Cs2Au2I3Cl3 (space group Fmm2)
functional: PBE
remark: doubtful
lattice constant c: 11.33 angstrom
average distance from Au to its 2 nearest neighbors: 2.466 angstrom

HfN (space group P6_3/mmc), (10-10)-oriented surface, 13.6 Å thick layer
functional: PBEsol
remark: doubtful: it includes the strain energy of another functional's geometry
surface energy σ: 2.45 J m-2

In2GaAlO6 (space group R3)
functional: PBEsol
elastic constant C33: 245.2 GPa
elastic constant C44: 77.21 GPa
largest normal-mode wavenumber at the simulation cell's Brillouin-zone center: 652.8 cm^-1
formation energy referenced to the R3 phases of In3AlO6 and Ga3AlO6: 7.330 meV/atom
isotropic Poisson ratio (VRH): 0.291
longitudinal sound speed in the polycrystalline material: 6.681 km s⁻¹

vacancy-ordered double perovskite Cl6Cs2Sn (space group Fm-3m)
functional: r²SCAN+rVV10
theoretical energy gap: 3.17 eV
lab value: band gap = 3.9 eV (vacancy-ordered double perovskite)

CdCl2-type Br2Cd
functional: PBE+D3(BJ)
ΔHf: -1.08 eV atom⁻¹
lab value: formation enthalpy = -314 kJ/mol (298 K)

tetragonal perovskite NaO3Ta
functional: MACE-MPA-0 (machine-learned potential)
ΔHf: -2.81 eV atom⁻¹
lab value: NaO3Ta (orthorhombic perovskite, Pnma): formation enthalpy = -1378 kJ/mol (powder, 298 K, oxide melt solution calorimetry with thermochemical cycle)

rutile-type CoF2
functional: PBEsol
mean atomic volume: 11.2 Å^3/atom
lab value: volume = 11.68 Å³/atom (diffraction)

Al2AsGaP2 (space group P3m1), (11-20)-oriented surface, 3.9 Å thick layer
functional: PBEsol
IP: 5.75 eV

CdGe2O6Zn (space group R3)
functional: PBE
lattice parameter a: 5.125 angstrom
lattice constant c: 14.65 angstrom

rock-salt ScN (space group Fm-3m), (110) surface, 16.0 Å film
functional: PBE
IP: 3.31 eV

N3NbTiZr (space group Imm2)
functional: SevenNet-0 (machine-learned potential)
mean atomic volume: 11.0 Å^3/atom

Nb3Ta (space group Fm-3m), (1 1 0)-oriented surface, 6.9 Å thick layer
functional: PBE
DOS within ~0.2 eV of EF: 1.336 states/eV per atom

AlInN2 (space group Cm), substitutional Cd impurity at the Al site (Cd_{Al}) (site 3 of 3), 16.7% Cd substitution
functional: PBE
remark: doubtful: the moment doesn't fit the electron count, so bands are partly filled on this k-mesh
net spin magnetisation per cell: 0.856 Bohr magnetons
largest local magnetic moment (spin contribution): 0.152 Bohr magnetons

Al3CuNi (space group P-3m1), substitutional Li impurity at the Cu site (Li_{Cu}), 1 of 6 replaced
functional: PBEsol
DOS within ~0.4 eV of EF: 0.207 states/eV per atom

CdMg2O2S2Zn (space group Pm)
functional: WC
remark: doubtful: it includes the strain energy of another functional's geometry
formation energy referenced to the Pm phases of Mg2CdZnO4 and Mg2CdZnS4: 44.42 meV/atom

SnGeS3Se (space group C2/m)
functional: r2SCAN
Hill shear modulus: 31.13 GPa
VRH-averaged elastic modulus E: 77.12 GPa
formation energy referenced to the R-3m phases of Sn2S3Se and Ge2S3Se: 11.77 meV/atom
isotropic Poisson ratio (VRH): 0.239
longitudinal sound speed in the polycrystalline material: 4.491 km s⁻¹
transverse elastic wave velocity in the polycrystal: 2.631 km s⁻¹